Calculated properties

Task: estimate the optB88-vdW result for W3MoS6Se2 in P3m1 (+3% uniaxial strain along [11-20], other dimensions held).
Answer: hole mass (harmonic mean over directions) 0.765 m_e, energy relative to the unstrained cell 10.95 meV/atom and uniaxial stress, positive in tension 5.924 GPa

Q: What does r2SCAN give for ordered CdTe0.5Se0.5 in Cm (uniaxial strain ∥ [010]: +3%)?
A: The electron effective mass is 0.09 m_e.

Q: What does revPBE give for SrVBi2 in I4/mmm (-0.5% biaxial strain in the (001) plane)?
A: The density of states within about 0.2 eV of the Fermi level is 0.460 states/eV per atom, the spin polarisation near the Fermi level is 66.13 % and the largest spin moment on one atom is 2.873 μB.

Q: What does PBEsol give for Li2Si2O5 in Ccc2 (+1% biaxial strain in the (001) plane)?
A: The lattice constant a is 5.891 Å, the lattice constant b is 14.84 Å, the lattice constant c is 4.765 Å, the density is 2.393 g/cm³, the mean distance to the nearest neighbour is 1.693 Å and the shortest distance from Si to its first shell of neighbours is 1.595 Å.
As measured, Li2Si2O5 (orthorhombic, Ccc2) has a = 5.807, b = 14.582, c = 4.773 Å (diffraction, on the paper's own axes). As measured, unstrained Li2Si2O5 (orthorhombic, Ccc2) has a density of 2.454 g/cm³.

Task: estimate the GW (G0W0 from LDA) result for 1T-HfS2 ((0001) biaxial strain, ε = -0.8%).
Answer: calculated smallest direct gap 2.799 eV

Task: estimate the PET-OMAD-S (machine-learned potential) result for LiZnNbO4 in P4122.
Answer: volume 11 Å³/atom
When LiZnNbO4 (P4122) is measured, the volume is 11.07 Å³/atom (293 K, diffraction).

Q: What does PBEsol give for NiPdPtFe in Pmmm ((010) biaxial strain, ε = -1.5%)?
A: The longest distance from Fe to its first shell of neighbours is 2.688 Å and the strain normal to the (010) plane is 1.698 %.

Q: What does PET-OMAD-S (machine-learned potential) give for Ti2N in R-3m?
A: The lowest optical phonon at the zone centre (negative if imaginary) is 235.7 cm⁻¹.

Q: What does PBE give for Al2Ni9Pd in P4/mmm?
A: The volume is 11 Å³/atom.

Q: What does PBE give for GaIn2NAs2 in P3m1 (at a pressure of 4.5 GPa)?
A: The density of states within about 0.2 eV of the Fermi level is 0.183 states/eV per atom.

Q: What does PBEsol give for Sn2Pb2TeSSe2 in P4/mmm?
A: The volume is 28 Å³/atom.

Task: estimate the PBEsol result for HfPbLa2O6 in R-3 ((0001) biaxial strain, ε = +3%).
Answer: calculated smallest direct gap 2.436 eV

Q: What does PBEsol give for ScNb2 in P63/mmc?
A: The density of states within about 0.2 eV of the Fermi level is 1.168 states/eV per atom.

Q: What does LDA give for ordered Cd0.5Zn0.5Te in R3m ((0001) biaxial strain, ε = -0.75%)?
A: The energy relative to the unstrained cell is 0.945 meV/atom and the mean in-plane stress, positive in tension is -0.681 GPa.

Task: estimate the PET-OMat-S (machine-learned potential) result for Ni2PtRu in R-3m.
Answer: bulk modulus 228 GPa

Task: estimate the PBEsol result for KSbCrO3 in Imm2.
Answer: formation energy -1.2 eV/atom

Task: estimate the LDA result for WSSe in P-6m2 (at a pressure of 4.5 GPa).
Answer: calculated smallest direct gap 1.610 eV
In the lab, WSSe (alloy, P63/mmc) shows an optical gap of 1.77 eV (1 layer, micro-photoluminescence peak).

Task: estimate the PBE result for wurtzite MgTe in P63mc.
Answer: calculated band gap 2.5 eV
Measurements on MgTe (P63mc) find a band gap of 3.49 eV (β, wurtzite, direct).

Q: What does PBE give for 6H-SiC in P63mc (starting from the P63mc structure)?
A: The energy relative to the R3m structure is -0.28 meV/atom.

Task: estimate the r2SCAN result for Al3Ti in Pmm2.
Answer: bulk modulus 109 GPa
When Al3Ti (tI8, I4/mmm) is measured, the bulk modulus is 105.6 GPa (polycrystal, average of single-crystal constants).

Task: estimate the SCAN result for MoTa3S7Se in P3m1 (remark: doubtful).
Answer: density of states within about 0.4 eV of the Fermi level 0.464 states/eV per atom

Q: What does PBE+D3(BJ) give for Ta2SSe3 in P3m1?
A: The formation energy is -0.9 eV/atom.

Q: What does PBE give for monoclinic RbH2PO4 in P21/c?
A: The bulk modulus is 22 GPa.

Task: estimate the PBEsol result for Nb3AsP2 in Cm.
Answer: formation energy -1.0 eV/atom

Q: What does PET-MAD-S 1.6 (machine-learned potential) give for double perovskite InAgCs2Br6 (at a pressure of 6 GPa) (remark: without LO-TO splitting)?
A: The highest zone-center phonon is 232 cm-1.

Q: What does PBE+D3(BJ) give for LiIn in Pm-3m?
A: The mean Fermi velocity is 12.23 10⁵ m/s.

Task: estimate the PBEsol result for BaHgPb in C2/m (+3% biaxial strain in the (001) plane) (remark: doubtful).
Answer: density of states within about 0.2 eV of the Fermi level 0.266 states/eV per atom

Task: estimate the PET-OMat-S (machine-learned potential) result for Ba2RbPCl2 in P-6m2.
Answer: lowest optical phonon at the zone centre (negative if imaginary) 29.38 cm⁻¹

Task: estimate the PBEsol result for ZnHgSSe in R3m.
Answer: volume 24 Å³/atom

Task: estimate the PBE result for O3-CoNaO2 (at a pressure of 5 GPa) (remark: doubtful).
Answer: mean electronic relative permittivity 7.670 and long-wavelength refractive index (mean over directions) 2.769

Task: estimate the PBEsol result for Hf2VC3 in C2/m.
Answer: volume 11 Å³/atom

Q: What does PBE+D3(BJ) give for TiCl2Br2 in Cmmm?
A: The density is 2.622 g/cm³, the mean distance to the nearest neighbour is 2.403 Å, the lattice constant a is 4.816 Å, the lattice constant b is 15.27 Å, the lattice constant c is 4.800 Å and the mean distance from the Cl site to its 2 nearest neighbours is 2.404 Å.